Computed values

When Zn$_4$Pd$_4$Ba$_3$ [I-43m] is calculated with r²SCAN, the calculated band gap is 0.00 eV.
We ran GGA-PBEsol on N substituting for O in Y4O [Pm-3m] (1 in 8) and found that its substitution energy is 2.73 eV.
We ran HSE06 on the (11-20) surface of Sc4Ir3Ag [R-3m] (6.8 Å film) (remark: doubtful: it includes the strain energy of another functional's geometry) and found that its surface energy is 1.65 J/m².
When the (110) facet of Zn$_4$Zr$_5$Sc [P4/mmm] (6.9 Å film) is calculated with r²SCAN, the surface energy is 1.64 J/m².
We ran r²SCAN on a neutral O vacancy (site 3 of 3) in Sr2ZrTaO6 [P-1] (30-atom cell) and found that its mean outward shift of the defect site's first shell of neighbours is -0.149 Å and its largest shift of a host atom is 0.265 Å.
We ran HSE06 on substitutional Zr on the Pt site (Zr$_{\mathrm{Pt}}$) in tetragonal PtS (1 in 16) (remark: doubtful: it includes the strain energy of another functional's geometry) and found that its substitution energy is -0.11 eV.
We ran HSEsol on an isolated sheet of Ga$_6$Te$_5$Se [Cm] (1 layer) (remark: doubtful) and found that its ionization potential is 5.50 eV.
We ran WC on Zn$_2$CdS$_2$Te [P3m1] (remark: doubtful: it includes the strain energy of another functional's geometry) and found that its energy of formation is -0.53 eV per atom.
We ran HISS on a neutral Al-on-P antisite (Al$_{\mathrm{P}}$) (next to 2 Al and 2 Ga) in ordered Ga$_{0.8}$Al$_{0.2}$P$_{0.8}$As$_{0.2}$ [I-4m2] (50-atom cell) (remark: doubtful) and found that its calculated widest gap near the Fermi level is 0.747 eV.
We ran HSE06 on NiPdK$_2$H$_6$ [P-3m1] and found that its density of states within about 0.4 eV of the Fermi level is 0.050 states/eV per atom.
When As substituting for P (site 1 of 2) in BaGe7P12 [R-3] (1 in 24) is calculated with r²SCAN+rVV10, the substitution energy is 0.08 eV.
When substitutional Bi on the Hf site (Bi$_{\mathrm{Hf}}$) in HfTe [P4/nmm] (1 in 16) is calculated with r²SCAN+D3(BJ), the substitution energy is 2.08 eV.
We ran GGA-PBEsol on Ru4FeGa5 [P4/mmm] and found that its elastic constant C13 is 169.6 GPa, its elastic constant C33 is 311.2 GPa, its elastic constant C44 is 121.0 GPa, its largest spin moment on one atom is 1.252 μB, its Poisson's ratio (Hill average) is 0.298 and its longitudinal speed of sound in a polycrystal is 5.631 km/s.
When Ta substituting for Ti in TiNi2ZnAl4 [I4/mmm] (1 in 4) is calculated with r²SCAN+SOC, the density of states within about 0.4 eV of the Fermi level is 0.368 states/eV per atom.
When Au substituting for Ni (12-fold site) in LaNi6Cu6 [C2/m] (1 in 12) is calculated with GGA-PBEsol, the substitution energy is -0.21 eV.
We ran LDA on SnP$_2$O$_6$F$_2$ [P-3] and found that its calculated smallest direct gap is 4.779 eV.
When substitutional Hf on the Pd site (Hf$_{\mathrm{Pd}}$) (site 1 of 2) in α-Pd$_3$Nb (1 in 27) is calculated with r²SCAN-L (remark: doubtful: it includes the strain energy of another functional's geometry), the substitution energy is 0.35 eV.
When cubic CrN is calculated with r²SCAN+rVV10 (remark: not the ground state), the density of states within about 0.4 eV of the Fermi level is 0.500 states/eV per atom, the spin polarisation near the Fermi level is 84.32 % and the largest spin moment on one atom is 2.603 μB. When it is measured, the ordered moment is 2.4 μB (for Cr, in the orthorhombic phase below the Néel point, by neutron diffraction).
We ran HISS+SOC on a sheet of ScSbSe2Te [Cm] (2 layers) and found that its calculated smallest direct gap is 0.651 eV.
We ran HSE06 on the (11-20) facet of Al$_2$ScYN$_4$ [R3m] (6.2 Å film) and found that its calculated smallest direct gap is 2.508 eV.
When LaAsP [P2$_1$/c] is calculated with HSE06, the calculated smallest direct gap is 1.306 eV.
When La2Rh3Ni [R-3m] is calculated with GGA-PBEsol, the density of states within about 0.4 eV of the Fermi level is 0.633 states/eV per atom.
We ran LDA on the (001) facet of PdCs$_2$H$_2$ [Pnnm] (8.1 Å film) and found that its electron affinity is 1.71 eV.
We ran AM05 on the (110) facet of orthorhombic VBaS$_3$ (23.0 Å film) and found that its net moment is 0.09 μB per atom.
When the (10-10) facet of NiMoAs [P-62m] (5.2 Å film) is calculated with r²SCAN+rVV10, the density of states within about 0.2 eV of the Fermi level is 0.940 states/eV per atom.
When Ir$_4$Ta$_2$ScYSb$_3$P [Pm] is calculated with r²SCAN, the calculated band gap is 0.99 eV.
When Cu$_4$PtTi [F-43m] is calculated with r²SCAN, the density of states within about 0.4 eV of the Fermi level is 0.468 states/eV per atom.
When a (110) film of MgSc3Pd2 (about 12 Å thick, with Cd for the outermost Mg) is calculated with GGA-PBEsol, the work function is 3.62 eV.
When the (11-20) facet of YSr$_2$S$_3$ [P-3m1] (8.1 Å film) is calculated with HISS, the calculated band gap is 0.00 eV.
We ran GGA-PBEsol on the (110) facet of GaCoRhNb [F-43m] (6.4 Å film) and found that its net moment is 0.00 μB per atom.
We ran r²SCAN on substitutional Ga on the Si site (Ga$_{\mathrm{Si}}$) (site 2 of 2) in ordered Ti$_5$Ge$_{1.5}$Si$_{1.5}$ [Amm2] (1 in 6) and found that its substitution energy is 0.76 eV.
When Bi$_2$PtSr$_6$ [P-62m] is calculated with r²SCAN+SOC, the density of states within about 0.4 eV of the Fermi level is 0.550 states/eV per atom.